Simulation summary

When the (100) surface of Sc5AlN6 (C2/m) (6.6 Å film) is calculated with DFT-PBE (remark: doubtful: it includes the strain energy of another functional's geometry), the E_surf is 1.03 J/m2.
When Mg substituting for Ga (site 1 of 2) in Ga2AlSb3 (C2221) (25% Mg) is calculated with DFT-r2SCAN, the calculated largest eigenvalue gap in the neighborhood of the Fermi level is 0.712 eV and the calculated HOMO-LUMO energy gap ΔEHL is 0.000 eV.
When the (001) surface of YNbO4 (P2/c) (10.5 Å film) is calculated with DFT-r2SCAN, the mean nearest-neighbour distance is 1.944 Å, the slab thickness d between the centres of the outermost atoms is 9.945 Å and the shortest interatomic distance d_min is 1.831 Å.
When TaSiC₂ (P3m1, no. 156) is calculated with SevenNet-l3i5 (machine-learned potential), the formation energy is -0.01 eV atom⁻¹.
When ZnCd4S4Te (I-4m2) is calculated with PET-OMat-S (machine-learned potential), the c44 is 24.05 GPa, the maximum phonon frequency at Γ (simulation cell) is 273.8 cm^-1 and the Zn₅S₄Te–Cd₅S₄Te mixing energy (I-4m2 endmembers as reference) is 10.14 meV/atom.
When Sc2AlInN4 (Cm) is calculated with DFT-PBEsol, the directionally averaged hole effective mass (harmonic mean) is 0.507 m_e, the Voigt–Reuss–Hill shear modulus is 133.8 GPa, the E_Hill is 330.5 GPa, the maximum phonon frequency at Γ (simulation cell) is 645.2 cm^-1 and the ScInN₂–ScAlN₂ mixing energy (C2/m endmembers as reference) is 26.65 meV/atom.
We ran DFT-PBEsol on O incorporated on the N sublattice (O_N) (next to 3 Al and 1 Ga) in Ga₅AlN₃P₃ (P3m1, no. 156) (1 in 9) and found that its substitution energy is -1.70 eV.
When a neutral vacant C site (Va_C) in Nb₃CN₂ (P-6m2, no. 187) (24-atom cell, from the pure elements) is calculated with AM05 (remark: doubtful: it includes the strain energy of another functional's geometry), the formation energy is 1.97 eV.
When CuCdHfSnO₆ (R3, no. 146) is calculated with DFT-HSE06, the magnetic moment per atom is 0.10 μ_B/atom.
We ran DFT-PBEsol on In incorporated on the Sn sublattice (In_Sn) (next to 3 Ge and 1 Sn) in Sn₄SiGe₃ (P3m1, no. 156) (under +3% of biaxial strain in the (0001) plane (on the ordered crystal's own axes), 25% In) and found that its DOS within ~0.4 eV of EF is 0.302 states/eV per atom.
We ran SevenNet-l3i5 (machine-learned potential) on PrNi₂B₂C(100) (I4/mmm, no. 139) (7.2 Å film) and found that its E_surf is 1.41 J/m2.
We ran rev-vdW-DF2 on a 2D form of boron nitride (BN) (Fmm2, no. 42) (5 layers) and found that its CBM depth below vacuum is 1.76 eV. In the lab, BN (cubic, F-43m) shows an electron affinity of -0.3 eV.
We ran DFT-r2SCAN on the (010) surface of Au2O3 (Fdd2) (9.6 Å film) and found that its calculated minimum vertical band gap is 0.479 eV.
When TiTaWMo(010) (Cmm2, no. 35) (4.5 Å film) is calculated with DFT (LDA), the vacuum work function is 4.89 eV.
We ran PBE+D3(BJ) on Bi incorporated on the vanadium sublattice (Bi_V) in WVS₄ (P-6m2, no. 187) (1 in 4) and found that its DOS within ~0.4 eV of EF is 0.354 states/eV per atom, its total spin moment ms of the cell is 0.001 Bohr magnetons and its largest local magnetic moment (spin contribution) is 0.000 Bohr magnetons.
We ran DFT (LDA) on SnC₂Si₅ (Cm, no. 8) and found that its DOS within ~0.4 eV of EF is 0.232 states/eV per atom.
When Be₁₀HfZr (P6/mmm, no. 191) is calculated with DFT-PBE, the bulk modulus B is 129 GPa.
When Au incorporated on the Pt sublattice (Au_Pt) (6-fold site) in KPt₂Se₃ (R-3m, no. 166) (1 in 8) is calculated with PW91 (remark: doubtful: it includes the strain energy of another functional's geometry), the substitution energy is 1.50 eV.
When a sheet of Ta4Te5S3 is calculated with DFT (LDA), the calculated E_gap is 0.00 eV.
We ran MACE-MPA-0 (machine-learned potential) on cubic rubidium cadmium chloride (Pm-3m, no. 221) and found that its atomic volume is 29.7 Å3/atom. Measurements on RbCdCl3 (Pnma) find a volume of 26.90 Å³/atom (diffraction).
When WHf₂VO₈ (C222, no. 21) is calculated with SevenNet-l3i5 (machine-learned potential), the atomic volume is 13.6 Å3/atom.
We ran DFT-PBEsol on gamma-titanium aluminide(110) (P4/mmm, no. 123) (12.0 Å film) (remark: doubtful: it includes the strain energy of another functional's geometry) and found that its E_surf is 1.82 J/m2.
When Pt₃NiAl₆(11-20) (P3m1, no. 156) (8.3 Å film) is calculated with DFT-PBEsol (remark: doubtful), the DOS within ~0.2 eV of EF is 0.403 states/eV per atom.
When Zn₂SeTe(11-20) (P3m1, no. 156) (4.1 Å film) is calculated with PW91, the E_surf is 0.25 J/m2.